NiAs-type CrTe(10-10) surface, 14.3 Å thick film by PBE → surface energy 0.43 J/m2
Nb4Ta2C3 [C2/m] by PBE → shortest distance between two atoms 2.193 Å
SiGe [P-6m2], (0001) surface, 12.9 Å film, hydrogen-capped by HSE06@PBE → calculated band gap 1.29 eV [lab value: Si0.5Ge0.5 (alloy, amorphous): optical gap 1.43 eV (film, hydrogenated a-Si,Ge:H, about 50 at.% Ge, magnetron sputtered, Tauc plot)]
PtGe4(100) surface [P4/nbm], 12.0 Å thick film by PBEsol → mean distance to the nearest neighbour 2.532 Å, distance between the film's outermost nuclei 11.00 Å, shortest distance between two atoms 2.482 Å
ordered In0.5Ga0.5P [Pmn21] by r2SCAN → volume 22.9 Å³/atom
TaVO5 [P21/m] by PET-OMat-S (machine-learned potential) → volume 13.3 Å³/atom [lab value: TaVO5 (Pnma): volume 16.19 Å³/atom (diffraction)]
Sn3GeO4 [I4mm] by rVV10 → density 5.732 g/cm³, mean distance to the nearest neighbour 2.174 Å, lattice constant a 5.415 Å, lattice constant c 9.737 Å, mean distance from Sn to its 4 nearest neighbours 2.263 Å, mean distance from Ge to its 4 nearest neighbours 2.121 Å
BaPtSb [P-6m2], (11-20) surface, 6.9 Å film by PBE → mean distance to the nearest neighbour 2.905 Å, distance between the film's outermost nuclei 4.821 Å, shortest distance between two atoms 2.594 Å